{"formula": "MgCuGaTe3", "sg": "Cm", "case": "at the lattice parameters of MgCuInTe3", "xc": "r²SCAN", "B_0 [GPa]": 34}
{"formula": "ZnGaSnAs3", "sg": "Imm2", "xc": "PET-OMAD-S (machine-learned potential)", "B_0 [GPa]": 59}
{"formula": "Ti2Au2C", "sg": "R-3m", "xc": "PBEsol", "B_0 [GPa]": 169}
{"formula": "chalcopyrite CuGaS2", "sg": "I-42d", "xc": "r²SCAN", "B_0 [GPa]": 86, "expt.": "bulk modulus = 96 GPa (chalcopyrite)"}
{"formula": "Rh7Cd", "sg": "Fm-3m", "xc": "r²SCAN", "B_0 [GPa]": 245}
{"formula": "Be3HgS4", "sg": "P-43m", "xc": "r²SCAN", "B_0 [GPa]": 86}
{"formula": "NaCl-type YTe", "xc": "r²SCAN", "B_0 [GPa]": 67, "expt.": "bulk modulus = 67 GPa (powder, high-pressure energy-dispersive XRD)"}
{"formula": "BaIn3", "sg": "Pm-3m", "xc": "LDA", "B_0 [GPa]": 41}
{"formula": "BaZr4O9", "sg": "Pmmn", "xc": "rigid-ion Morse (force field)", "B_0 [GPa]": 128}
{"formula": "SrMgZn2Ga2", "sg": "P-3m1", "xc": "PET-OMat-S (machine-learned potential)", "B_0 [GPa]": 44}
{"formula": "Cu5Co6Ga", "sg": "Cmmm", "xc": "MACE-MPA-0 (machine-learned potential)", "B_0 [GPa]": 159}
{"formula": "RbK2Cu3Sb2", "sg": "R-3m", "case": "at the lattice parameters of RbK2Cu3As2", "xc": "HSE06", "B_0 [GPa]": 37}